Computed values

Calculations on hexagonal diamond (C) with GW (G0W0@PBE) yield a calculated E_g^dir of 6.775 eV. Experiment gives C (diamond, Fd-3m) a smallest direct gap of 7.12 eV (single crystal, 133 K, reflectance).

With HSEsol, we obtain for monoclinic MgCdAgInS₄ in Cm, no. 8 (shear strain of +5.4% between the [001] and [010] directions) a calculated E_g^dir of 1.415 eV and a median optical excitation energy of 6.846 eV.

With sX-LDA, we obtain for ThNF in R-3m a calculated E_g^dir of 2.886 eV. In the lab, it shows a band gap of 3.0 eV (approximate experimental value).

Calculations on Al2InGa5As7Sb in Pm (+1% uniaxial strain along [001], other dimensions held) with hybrid DFT (HSE06) (remark: doubtful: the result may owe much to the strain of another method's geometry) yield a calculated E_g^dir of 0.284 eV.

Calculations on monoclinic Ba₂CaMoO₆ in C2/m, no. 12 with DD-RSH-CAM yield a calculated E_g^dir of 4.643 eV.

With MN12-SX, we obtain for trigonal Na₂BeGeP₂ in P3m1, no. 156 a calculated E_g^dir of 2.374 eV.

With rVV10, we obtain for monoclinic C₄H₃N₃ in Pc, no. 7 (+3% axial strain in the [001] direction) a calculated E_g^dir of 4.270 eV.

Calculations on cubic SeF₆ in Im3̄m, no. 229 (at 6 GPa) with vdW-DF2 yield a calculated E_g^dir of 2.823 eV.

With LAK, we obtain for monoclinic BaBiO₃ in C2/m, no. 12 (-1.5% axial strain in the [001] direction) a calculated E_g^dir of 1.601 eV.

Calculations on tetragonal LaAlTa₂O₈ in I4̄, no. 82 with hybrid DFT (HSE06) yield a calculated E_g^dir of 4.793 eV.

Calculations on orthorhombic CuGaO₂ in Pna2₁, no. 33 (-1.6% axial strain in the [001] direction) with hybrid DFT (HSE06) yield a calculated E_g^dir of 1.329 eV and a median optical excitation energy of 7.081 eV. In the lab, unstrained CuGaO2 (Pna21) shows a band gap of 1.47 eV (powder, diffuse reflectance absorption edge).

With GW (G0W0@PBE), we obtain for KSbF6 in Fm-3m (+1.5% uniaxial strain along [001]) a calculated E_g^dir of 10.45 eV.

With hybrid DFT (HSE06), we obtain for trigonal CdZn₅Se₂Te₄ in P3m1, no. 156 a calculated E_g^dir of 1.193 eV and a hole effective mass m_h* harmonically averaged over directions of 0.358 m0.

Calculations on CsRbPdGe2 in P-6m2 with hybrid DFT (HSE06) yield a calculated E_g^dir of 0.854 eV and a hole effective mass m_h* harmonically averaged over directions of 0.604 m0.

With r2SCANh, we obtain for triclinic C₆H₁₁NO₂ in P1̄, no. 2 (+1.5% uniaxial deformation along [010], cell otherwise fixed) (remark: doubtful: a label or description may not fit the structure that was computed) a calculated E_g^dir of 6.268 eV.

With PBEsol+U, we obtain for orthorhombic Cs₃AsO₂S₂ in Imm2, no. 44 a calculated E_g^dir of 2.876 eV.